BiCa2Sb [R3m, rhombohedral], (11-20) surface, 4.9 Å thick layer by hybrid DFT (HSE06) → calculated band gap Eg 0.74 eV
SnLaMg [P31m, trigonal] by TM → density of states within about 0.4 eV of the Fermi energy 0.769 states/eV per atom
BaMgS2 [Pnma], (100) surface, 7.1 Å film by HISS+SOC → calculated band gap Eg 2.92 eV
Ni2SrF6 [P-31m, trigonal], (11-20) surface, 5.2 Å thick layer by DFT (r2SCAN) → surface formation energy 0.66 J/m^2
Sn2RhLa [Cmcm, orthorhombic], (001) surface, 6.9 Å thick layer by hybrid DFT (HSE06) → calculated band gap Eg 0.00 eV
SrCaSiO4 [P21/m], Sb substituting for Si, 1 in 4 by WC → total spin magnetic moment of the cell 1 μB, maximum local spin moment 0.158 μB
SnPd [P6_3/mmc, hexagonal], (10-10) surface, 7.1 Å thick layer by DFT (r2SCAN) → mean NN distance 2.666 Å, distance between the top and bottom atomic planes of the slab 5.473 Å, minimum nearest-neighbour distance 2.658 Å
La6Al7 [R-3m] by BLYP (remark: doubtful: it includes the strain energy of another functional's geometry) → ΔEf -0.36 eV per atom
GaPtS [P2_1, monoclinic] by rev-vdW-DF2 (remark: doubtful: it includes the strain energy of another functional's geometry) → ΔEf -0.56 eV per atom
Mn2MgO8 [P-3m1, trigonal] by HSE06+D3 (remark: doubtful: it relaxed to a cell whose proportions differ from the given one's by over 8%) → volume per atom 14.8 Å^3/atom
GaNa3I4 [I4/mmm, tetragonal], Si incorporated on the Ga sublattice (Si(Ga)), 1-in-4 replacement by DFT-PBEsol → substitution energy 2.48 eV
Ni3Pd2Pt2Fe3 [P4mm, tetragonal] by DFT (r2SCAN) (remark: doubtful: it includes the strain energy of another functional's geometry) → ΔEf -0.10 eV per atom
BiGa2In6 [C2/m, monoclinic], (100) surface, 9.6 Å thick layer by hybrid DFT (HSE06) (remark: doubtful) → density of states within about 0.2 eV of the Fermi energy 0.353 states/eV per atom
Cu3Al5 [C2/m], (100) surface, 13.9 Å film by MS-PBEl → E_vac − EF 4.40 eV
ZrAg2CuLiSe4 [P-42m, tetragonal] by SCAN0 → calculated band gap Eg 3.11 eV
BiSn2Sr2 [Cmmm, orthorhombic], (110) surface, 13.1 Å thick layer by DFT (r2SCAN) → surface formation energy 0.54 J/m^2
Ga2Mg [P6_3/mmc, hexagonal] by DFT-PBEsol → volume per atom 18.4 Å^3/atom; vs experiment: volume = 19.01 Å³/atom (diffraction)
AlSiCN [P3m1, trigonal], vanadium incorporated on the Si sublattice, 1-in-18 replacement by DFT (LDA) → total spin magnetic moment of the cell 1 μB, maximum local spin moment 1.002 μB
ordered In0.875Ga0.125As0.625Sb0.375 [R3m, rhombohedral], neutral In-on-As antisite defect (In(As)) (site 2 of 5), supercell of 48 atoms by DFT-PBEsol (remark: doubtful: it relaxed to a cell whose proportions differ from the given one's by over 8%) → calculated gap between the highest occupied and lowest unoccupied levels 0.000 eV
Ti2Se [C2/m, monoclinic], (001) surface, 9.1 Å thick layer by HISS → calculated band gap Eg 0.00 eV
Ge2SnF8 [C2/m, monoclinic] by rev-vdW-DF2 → volume per atom 15.5 Å^3/atom
Zn3SeTe2 [P6_3mc, hexagonal], (10-10) surface, 7.2 Å thick layer by DFT (r2SCAN) → surface formation energy 0.27 J/m^2
BiTi3 [C2/c, monoclinic], Zr incorporated on the Ti sublattice (Zr(Ti)) (10-fold site), 1-in-24 replacement by DFT (r2SCAN) → density of states within about 0.4 eV of the Fermi energy 0.985 states/eV per atom
NbTaN [P-3m1, trigonal], neutral H in an interstitial position (H(i)), supercell of 24 atoms by DFT (LDA) → density of states within about 0.4 eV of the Fermi energy 0.429 states/eV per atom
Ni2Zr2Ge3 [Cmcm], (010) surface, 8.5 Å film by DFT (LDA) → density of states within about 0.2 eV of the Fermi energy 0.742 states/eV per atom
Sn2Ag2Ba3 [C2/m, monoclinic], (010) surface, 9.9 Å thick layer by DFT-PBEsol → surface formation energy 0.63 J/m^2
AlGa3NP3 [Pmm2, orthorhombic] by r2SCAN+SOC → calculated largest gap near EF 1.112 eV, calculated gap between the highest occupied and lowest unoccupied levels 1.112 eV
Ni2PdCo [I-4m2, tetragonal], (100) surface, 8.9 Å thick layer by hybrid DFT (HSE06) (remark: doubtful: the run may have ended in a false, metastable or unconverged electronic or spin state) → E_vac − EF 4.28 eV
Ni2PtCo4 [R3m, rhombohedral], (11-20) surface, 6.4 Å thick layer by DFT (LDA) → E_vac − EF 4.54 eV
NiAs-type SnIr by DFT (LDA) → density of states within about 0.4 eV of the Fermi energy 0.443 states/eV per atom
GeBi4STe6 [P-3m1, trigonal], Br incorporated on the Te sublattice (Br(Te)) (site 3 of 3), 1-in-18 replacement by r2SCAN+rVV10 → substitution energy -0.22 eV
In8N3As5 [I-4m2, tetragonal], Te incorporated on the As sublattice (Te(As)) (site 2 of 2), 1-in-10 replacement by DFT-PBEsol → substitution energy -0.19 eV